PBEsol0 gives sulvanite-type Cu3NbS4 a theoretical largest E_g near the Fermi energy of 3.308 eV and a theoretical electronic gap between occupied and empty levels of 3.308 eV.

PBE predicts that a neutral Sr vacancy in cubic Ba3SrS4 (space group Pm-3m) (32-atom cell) has an average outward movement of the atoms coordinating the defect site of 0.266 angstrom and a largest displacement magnitude among host-lattice atoms of 0.266 angstrom.

PBEsol predicts that the (10-10) face of Ti2AlC MAX phase (10.6 Å film) has a DOS near E_F (about ±0.2 eV) of 0.694 states/eV per atom.

PBEsol predicts that Cd on the Ga site (site 3 of 4) in triclinic Li2Ga2AlGe (space group P1) (1 in 8) has a unit-cell edge length a of 4.254 angstrom, a b of 7.456 angstrom, a c lattice constant of 7.960 angstrom, a mean dopant-site bond length (CN = 7) of 2.748 angstrom and a relative change in volume per atom of 1.545 %.

PBE gives the (001) face of monoclinic ZnP2O6 (space group C2/c) (4.7 Å film) an E_vac − E_VBM of 8.24 eV.

LDA predicts that a neutral Mo-on-W antisite in W2Mo (space group P-3m1) (27-atom cell) has a DOS near E_F (about ±0.4 eV) of 0.537 states/eV per atom.

PBE0@PBE gives neutral interstitial Zn in 6H-ZnS (space group P63mc) (36-atom cell) a theoretical largest E_g near the Fermi energy of 1.863 eV and a theoretical electronic gap between occupied and empty levels of 1.783 eV. Experimentally, undoped ZnS (6H, P63mc) has a band gap of 3.84 eV.

LDA predicts that orthorhombic K2AgBi (space group Cmcm) has a harmonic average of the effective mass of holes over crystal directions of 1.395 m0.

HSE06 gives Ga2AlN3 (space group P3m1) a theoretical largest E_g near the Fermi energy of 3.703 eV and a theoretical electronic gap between occupied and empty levels of 3.703 eV. In experiments on Ga2AlN3 (alloy, P63mc), the band gap is 4.09 eV (film, photoluminescence peak).

LDA predicts that a neutral S vacancy (site 4 of 4) in trigonal InGa3S4 (space group P3m1) (32-atom cell, from the pure elements) (remark: doubtful: it includes the strain energy of another functional's geometry) has an E_f of 3.38 eV.

PBE gives S on the N site (site 3 of 4) in alpha-Si3N4 (1 in 16) a unit-cell edge length a of 7.867 angstrom, a c lattice constant of 5.749 angstrom, a mean dopant-site bond length (CN = 3) of 2.214 angstrom and a relative change in volume per atom of 3.369 %.

SevenNet-l3i5 (machine-learned potential) predicts that TiNbO4 (space group Cmmm) has a mean atomic volume of 11.5 Å³ per atom.

PBE predicts that the (100) face of orthorhombic TaWO4 (space group Cmmm) (14.0 Å film) has a DOS near E_F (about ±0.2 eV) of 0.463 states/eV per atom.

PBEsol+D3 gives the (001) face of CsGaS2-mC16 (16.6 Å film) a conduction band minimum below the vacuum level of 2.23 eV.

PBEsol predicts that the (010) face of monoclinic Cu2GeS3 (5.6 Å film) has a surface energy of 0.47 J/m2.

PBE predicts that Zr substituting for Ta in Li2TaNbO6 (space group R3) (1 in 4) has a theoretical largest E_g near the Fermi energy of 3.429 eV and a theoretical electronic gap between occupied and empty levels of 0.000 eV.

PBE predicts that O substituting for N in w-BN (space group P63mc) (1 in 18) has a unit-cell edge length a of 2.561 angstrom, a c lattice constant of 4.231 angstrom, a mean dopant-site bond length (CN = 4) of 1.679 angstrom and a relative change in volume per atom of 0.706 %.

LDA gives orthorhombic HfZr5Au2Ag (space group Fmm2) (remark: doubtful: it includes the strain energy of another functional's geometry) a ΔH_f of -0.32 eV atom⁻¹.

PBE gives the (10-11) face of trigonal Ge2Sn (space group P-3m1) (10.5 Å film, hydrogen-capped) a theoretical energy gap of 0.00 eV.

PET-MAD-S 1.6 (machine-learned potential) gives orthorhombic Ti2HfCN2 (space group Immm) a ΔH_f of -1.70 eV atom⁻¹.

PBEsol predicts that monoclinic LiTaO3 (space group C2/m) has a mean atomic volume of 11.9 Å³ per atom. Experimentally, LiTaO3 (R3c) has a volume of 10.56 Å³/atom (diffraction).

PBEsol predicts that NaO3Cl (space group P-1) has a unit-cell edge length a of 4.172 angstrom, a b of 5.369 angstrom and a c lattice constant of 6.464 angstrom.

PET-MAD-S 1.6 (machine-learned potential) gives the (100) face of tetragonal LaCu2Si2 (space group I4/mmm) (8.3 Å film) a surface energy of 1.44 J/m2.

PBE predicts that hexagonal TaNbCP (space group P-6m2) has a mean atomic volume of 16.5 Å³ per atom.